Computed values

With PET-OMat-S (machine-learned potential), we obtain for Na6S2HCl (space group C2, no. 5) a softest optical mode frequency at q = 0 (negative if unstable) of -64.03 cm^-1.
Calculations on CdO (space group P42/mnm, no. 136) with PET-OMAD-S (machine-learned potential) yield a volume per atom of 16.8 A^3/atom. In experiments on CdO (Fm-3m), the volume is 12.95 Å³/atom (diffraction).
Calculations on NbTiSi4 (space group C2/m, no. 12) with DFT (r2SCAN) yield a volume per atom of 14.6 A^3/atom.
Calculations on K2AgF4 (space group C2/m, no. 12) with PBE+D3(BJ) yield a calculated band gap of 0.00 eV.
With PET-OMat-S (machine-learned potential), we obtain for alpha-Si3N4 (space group P31c) (+1.5% biaxial strain in the (0001) plane) a volume per atom of 10.9 A^3/atom. Measurements on unstrained Si3N4 (P31c) find a volume of 10.49 Å³/atom (diffraction).
With DFT (r2SCAN), we obtain for CsNaCoO2 (space group Cccm, no. 66) a net spin moment of 0.00 μB per atom.
With MACE-MPA-0 (machine-learned potential), we obtain for Sr2RuSnO6 (space group I4/m) (+2.4% uniaxial strain along [100]) (remark: not the ground state) a strain energy of 3.432 meV atom⁻¹ and a uniaxial stress (tension positive) of 3.475 GPa.
With DFT (PBE), we obtain for MgFeO2 (space group R-3m) (+1% uniaxial strain along [1-100]) a net spin moment of 1.00 μB per atom.
Calculations on tetragonal Tl2Ba2CuO6 (+3% biaxial strain in the (100) plane, other dimensions held) with DFT-LDA yield a strain energy of 17.71 meV atom⁻¹ and a half-trace of the in-plane stress tensor (compression negative) of 5.763 GPa.
With DFT (PBEsol), we obtain for Sn5Ge11 (space group Pm, no. 6) (+1.6% biaxial strain in the (001) plane) a strain energy of 4.973 meV atom⁻¹ and a half-trace of the in-plane stress tensor (compression negative) of 1.974 GPa.
Calculations on Zn5S2SeTe2 (space group C2221, no. 20) with Stillinger-Weber (force field) yield a volume per atom of 24.0 A^3/atom.
Calculations on CeVO4 (space group I41/amd, no. 141) (+1.6% biaxial strain in the (100) plane) with SevenNet-l3i5 (machine-learned potential) yield a volume per atom of 14.9 A^3/atom. Measurements on unstrained CeVO4 (I41/amd) find a volume of 14.62 Å³/atom (diffraction).
With DFT (PBE), we obtain for Sc3AlN4 (space group Cmmm, no. 65) a calculated smallest direct gap of 0.319 eV.
With GFN1-xTB (tight binding), we obtain for WZ InAs a G_VRH of 14.37 GPa, a Hill Young's modulus EH of 39.54 GPa, a stiffness matrix element C11 of 72.43 GPa, a stiffness matrix element C12 of 45.34 GPa, a stiffness matrix element C13 of 37.73 GPa and a stiffness matrix element C33 of 91.20 GPa. Measurements on InAs (F-43m) find a shear modulus of 28 GPa and a Young's modulus of 74 GPa.
With DFT (PBE), we obtain for TiTaCo6 (space group P4/mmm, no. 123) (+4.5% biaxial strain in the (100) plane, other dimensions held) a net spin moment of 0.57 μB per atom.
Calculations on H2YGaO4 (space group Pm, no. 6) (-1% biaxial strain in the (001) plane) with PET-MAD-S 1.6 (machine-learned potential) yield a strain energy of 1.186 meV atom⁻¹ and a half-trace of the in-plane stress tensor (compression negative) of -2.045 GPa.